First-principles data

Sr2RuFeO6 (C2/m), V_Ru^{0}, 40-atom cell by PBEsol (remark: doubtful: the moment doesn't fit the electron count, so bands are partly filled on this k-mesh) → electronic density of states near the Fermi level (within about 0.4 eV) 0.416 states/eV per atom, spin polarization near the Fermi level 30.81 %, total spin magnetic moment of the cell 18.27 μB, largest on-site spin moment 2.525 μB
Ca3Bi3As2PSe2S (P1) by PBEsol → electron effective mass 0.61 m0
barium molybdate(VI) (P2_1/m) by HSE06 → ΔHf -2.53 eV atom⁻¹; vs experimental value: BaMoO4 (scheelite, tetragonal, I41/a): formation enthalpy -1550 kJ/mol (powder, 298.15 K, solution calorimetry)
LaOH (F-43m) by DD-RSH-CAM → calculated largest gap near EF 5.695 eV, calculated ε(lowest unoccupied) − ε(highest occupied) 5.695 eV
Y2NiZn, (110)-oriented film, about 10 Å thick by HSE06 → electronic density of states near the Fermi level (within about 0.2 eV) 0.612 states/eV per atom
geikielite (magnesium titanium trioxide), Fe_Mg, 1 in 8 by rMS-RPBEl (remark: doubtful: it includes the strain energy of another functional's geometry) → substitution energy 3.88 eV
Cs2KCr3Te6 (C2/m) by rMS-RPBEl → mean atomic volume 32.8 Å³/atom
silver aluminum disulfide (P3m1), Te_Al, 11.1% Te by HSE06 (remark: doubtful: this method may have relaxed the cell to another structure than the given one) → calculated largest gap near EF 2.206 eV; vs experimental value: undoped AgAlS2 (chalcopyrite, I-42d): band gap 3.13 eV
Ti2Nb2C3N (R-3m), Mn substituting for Ti, 1 in 8 by PBEsol → electronic density of states near the Fermi level (within about 0.4 eV) 0.351 states/eV per atom
TcBr3 (Pmmn), W substituting for Tc, 12.5% W by r2SCAN+rVV10 → electronic density of states near the Fermi level (within about 0.4 eV) 0.847 states/eV per atom
ordered Ga0.375Al0.625P0.25As0.75 (R3m), H_i^{0}, 48-atom cell, from the pure elements by PET-OMAD-S (machine-learned potential) → formation energy 1.16 eV
1T-niobium(IV) sulfide, Se_S, 5.56% Se by rVV10 (remark: doubtful: the cells may differ in a second way, such as a distortion that only some of them made, so their differences needn't come from the stated change) → electronic density of states near the Fermi level (within about 0.4 eV) 0.509 states/eV per atom